Task: estimate the GGA-PBE result for PbSrTi2O6 in Pmm2.
Answer: atomic volume 13.9 Å³/atom

Q: What does PW91 give for rock-salt BaS in Fm-3m (-1% uniaxial strain along [110])?
A: The energy difference ΔE with respect to the unstrained lattice is 0.598 meV per atom and the uniaxial stress σ (positive in tension) is -0.554 GPa.

Task: estimate the MACE-MPA-0 (machine-learned potential) result for trigonal Au$_{9}$Ag$_{2}$NiIn$_{3}$ in P3m1.
Answer: atomic volume 20.6 Å³/atom

Task: estimate the LDA (VWN) result for rhombohedral Co$_{3}$Pb$_{2}$ in R-3m.
Answer: density of states within about 0.2 eV of the Fermi energy 1.468 states/eV per atom, spin polarization near the Fermi level -56.93 % and largest local spin magnetic moment μ$_{spin}$ 1.177 μ_B

Q: What does PBE+D3 give for In4PAs3 in R3m?
A: The ΔE$_{f}$ is -0.25 eV atom⁻¹.

Task: estimate the GGA-PBE result for WTa2CN2 in Amm2 (ε_[010] = -1.5%, uniaxial).
Answer: atomic volume 11.5 Å³/atom

Task: estimate the GGA-PBEsol result for cubic KLaNbRuO$_{6}$ in F-43m (uniaxially strained by -1.5% along [111]).
Answer: unit-cell edge length a 7.876 Å, calculated density 6.364 g/cm3, mean nearest-neighbour distance 2.120 Å, shortest Nb–neighbor distance in the first coordination shell 1.961 Å, maximum distance from Nb to its first-shell neighbors 1.966 Å and strain averaged over the two transverse directions 0.565 %

Q: What does LDA (VWN) give for hexagonal BiNbSe$_{4}$ in P-6m2 (-3.6% (0001) biaxial strain)?
A: The density of states within about 0.2 eV of the Fermi energy is 0.848 states/eV per atom.

Q: What does HSE06@PBE give for trigonal ordered W$_{0.75}$Mo$_{0.25}$S$_{1.75}$Se$_{0.25}$ in P3m1?
A: The theoretical E$_{g}$ is 1.12 eV.

Task: estimate the LDA result for wurtzite InAs.
Answer: ΔE$_{f}$ -0.20 eV atom⁻¹
When InAs (F-43m) is measured, the formation enthalpy is -59.99 kJ/mol (298 K, tin solution calorimetry).

Q: What does PET-OMat-S (machine-learned potential) give for a sheet of GeBi2Te4 (+4% biaxial strain in its plane)?
A: The wavenumber of the lowest-lying optical phonon at the Brillouin zone centre (negative if imaginary) is 20.43 cm^-1.

Q: What does HSE06 give for cubic ordered Cs$_{0.25}$K$_{0.75}$Cl in Pm-3m (-1.6% (001) biaxial strain)?
A: The theoretical E$_{g}$ is 5.82 eV.

Q: What does r²SCAN give for rhombohedral Ti$_{3}$Mo$_{3}$Co$_{7}$ in R3m (-1.5% (11-20) biaxial strain)?
A: The atomic volume is 12.2 Å³/atom.

Q: What does r²SCAN give for hexagonal LaAg$_{2}$ in P6/mmm?
A: The density of states within about 0.2 eV of the Fermi energy is 0.783 states/eV per atom and the ⟨v$_{F}$⟩ is 4.519 10⁵ m/s.

Task: estimate the HSE03 result for an isolated sheet of BiSc$_{3}$SeTe$_{5}$.
Answer: theoretical E$_{g}$ 1.20 eV

Task: estimate the LDA result for InGa3As4 in Amm2.
Answer: theoretical E$_{g}$ 0.00 eV
Experimentally, In0.25Ga0.75As (alloy, F-43m) has a band gap of 1.18 eV (film, strained on GaAs, optical measurement).